{"formula": "ordered Sn0.25Ge0.75Se0.75Te0.25", "sg": "Pm", "case": "-0.75% strain applied along the [010] axis", "xc": "rev-vdW-DF2", "unit-cell edge length a [Å]": 4.487, "lattice parameter b [Å]": 4.010, "unit cell dimension c [Å]": 11.42, "ρ_calc [g/cm^3]": 5.668, "average distance from each atom to its closest neighbor [Å]": 2.635, "minimum first-shell distance around Te [Å]": 2.770}
{"formula": "MnZnSb2O7", "sg": "C2", "case": "+1.6% strain applied along the [010] axis", "xc": "SevenNet-0 (machine-learned potential)", "average volume per atom [Å³/atom]": 15.1}
{"formula": "ZnMn3Te4", "sg": "P-3m1", "xc": "PET-OMat-S (machine-learned potential)", "compression modulus [GPa]": 39}
{"formula": "W4Ag", "sg": "Fmmm", "case": "+1.2% (001) biaxial strain", "xc": "PBE", "average volume per atom [Å³/atom]": 16.7}
{"formula": "AgCuMn2Sb2", "sg": "P-4m2", "case": "-0.75% biaxial strain in the (001) plane", "xc": "PBE", "calculated VBM–CBM gap [eV]": 0.00}
{"formula": "ordered Cd0.5Mg0.5", "sg": "P-6m2", "xc": "PBE", "c33 [GPa]": 81.94, "c44 [GPa]": 16.71, "Poisson's ratio (Voigt–Reuss–Hill average)": 0.343, "longitudinal wave velocity of the polycrystalline aggregate [km/s]": 3.459, "polycrystalline transverse sound velocity [km/s]": 1.689, "θD from the mean sound velocity [K]": 201.2}
{"formula": "SnO2", "sg": "P4_2/nmc", "xc": "r2SCAN", "remark": "doubtful: the cell is unstable against strain in DFT", "c11 [GPa]": 286.2, "c12 [GPa]": 271.1, "c13 [GPa]": 71.73, "c33 [GPa]": 199.1, "c44 [GPa]": -27.98}
{"formula": "ordered Hf0.5Ti0.5VSe4", "sg": "Cmm2", "xc": "revPBE", "magnetization M [μB/atom]": 0.18}
{"formula": "Mn2Mo2O7", "sg": "Fdd2", "xc": "PBE+U", "unit-cell edge length a [Å]": 7.901, "lattice parameter b [Å]": 21.33, "unit cell dimension c [Å]": 7.357}
{"formula": "Ta3VO10", "sg": "Pm", "case": "+1% biaxial strain in the (001) plane", "xc": "PBE", "unit-cell edge length a [Å]": 3.967, "lattice parameter b [Å]": 3.855, "unit cell dimension c [Å]": 12.72, "ρ_calc [g/cm^3]": 6.434, "average distance from each atom to its closest neighbor [Å]": 1.854, "minimum first-shell distance around V [Å]": 1.605}
{"formula": "KNbCl6", "sg": "F-43m", "xc": "optB88-vdW", "θD from the mean sound velocity [K]": 171.5}
{"formula": "Ni2AuSn", "sg": "Cmcm", "case": "+2.4% biaxial (001) strain at constant perpendicular cell length", "xc": "PBEsol", "remark": "doubtful", "E_strain [meV atom⁻¹]": 16.78}
{"formula": "MgScS2I", "sg": "I-4m2", "case": "+0.75% (001) biaxial strain", "xc": "r2SCAN", "calculated minimum direct energy gap [eV]": 2.483}
{"formula": "Cs2LiInI6", "sg": "P4/mmm", "xc": "PET-OMAD-S (machine-learned potential)", "ΔHf [eV/atom]": -1.16}
{"formula": "alpha-Ga2O3", "sg": "R-3c", "case": "at 6 GPa", "experiment": "Ga2O3 (α (corundum), R-3c) at ambient pressure: smallest direct gap 5.3 eV", "xc": "HSE06@PBE", "calculated minimum direct energy gap [eV]": 4.567}
{"formula": "NbW3S4Se4", "sg": "Pm", "xc": "PBE+D3(BJ)", "ΔHf [eV/atom]": -0.82}
{"formula": "CrVO2S2", "sg": "Cmmm", "xc": "MACE-MPA-0 (machine-learned potential)", "average volume per atom [Å³/atom]": 14.4}
{"formula": "AlInO3", "sg": "R32", "xc": "HSE06", "calculated minimum direct energy gap [eV]": 4.542}
{"formula": "Al2SnO5", "sg": "Cmcm", "case": "+1.6% biaxial (001) strain at constant perpendicular cell length", "xc": "PBEsol", "E_strain [meV atom⁻¹]": 6.770, "average in-plane stress (tensile positive) [GPa]": 6.139}
{"formula": "AgS3", "sg": "Im-3m", "xc": "PBE", "compression modulus [GPa]": 83}
{"formula": "GeSi6C", "sg": "P1", "case": "on the lattice of SnSi6C", "xc": "PBEsol", "density of states within about 0.2 eV of the Fermi energy [states/eV per atom]": 0.103}
{"formula": "ordered Sn0.8Ge0.2Se2", "sg": "P-3m1", "xc": "PBE+D3", "remark": "doubtful: it includes the strain energy of another functional's geometry", "ΔHf [eV/atom]": -0.30}
{"formula": "ordered Mg0.5Zn0.5O", "sg": "Pmc2_1", "case": "+1% strain applied along the [100] axis", "xc": "r2SCAN", "average volume per atom [Å³/atom]": 11.8}
{"formula": "Cu3Au-type FeAu3", "xc": "WC", "remark": "not the ground state", "calculated VBM–CBM gap [eV]": 0.00}
{"formula": "Ta2O5", "sg": "Cmmm", "experiment": "Ta2O5 (Pmmm): volume 12.73 Å³/atom (diffraction)", "xc": "PBE", "average volume per atom [Å³/atom]": 13.8}
{"formula": "RuCu3Al8", "sg": "C2", "xc": "PBEsol", "calculated VBM–CBM gap [eV]": 0.00}
{"formula": "Re2FeCu", "sg": "Pmm2", "case": "-2.4% uniaxial strain along [001]", "xc": "PBE", "unit-cell edge length a [Å]": 2.704, "lattice parameter b [Å]": 4.292, "unit cell dimension c [Å]": 4.570, "ρ_calc [g/cm^3]": 15.40, "average distance from each atom to its closest neighbor [Å]": 2.628, "minimum first-shell distance around Cu [Å]": 2.637}
{"formula": "AlMoN2", "sg": "P-3m1", "case": "at a pressure of 1.5 GPa", "xc": "PBEsol", "density of states within about 0.2 eV of the Fermi energy [states/eV per atom]": 0.276, "average vF [10⁵ m/s]": 6.589}
{"formula": "Ba2FeVO6", "sg": "Pmm2", "case": "-3% biaxial strain in the (100) plane", "xc": "PBE", "density of states within about 0.2 eV of the Fermi energy [states/eV per atom]": 0.254, "spin polarization ratio near the Fermi energy [%]": -29.17, "largest atomic spin magnetic moment [μB]": 3.136}
{"formula": "anatase TiO2", "sg": "I4_1/amd", "case": "-1.5% strain applied along the [001] axis", "xc": "Buckingham (force field)", "E_strain [meV atom⁻¹]": 1.355, "σ (uniaxial, tension positive) [GPa]": -2.574}
{"formula": "VHf2NbC4", "sg": "Pmmm", "case": "-2% biaxial strain in the (001) plane", "xc": "r2SCAN", "unit-cell edge length a [Å]": 3.118, "lattice parameter b [Å]": 4.389, "unit cell dimension c [Å]": 6.423, "ρ_calc [g/cm^3]": 10.37, "average distance from each atom to its closest neighbor [Å]": 2.195, "minimum first-shell distance around V [Å]": 2.195}
{"formula": "ordered V3Ge0.5Si0.5", "sg": "Pm-3", "xc": "SevenNet-0 (machine-learned potential)", "ΔHf [eV/atom]": -0.40}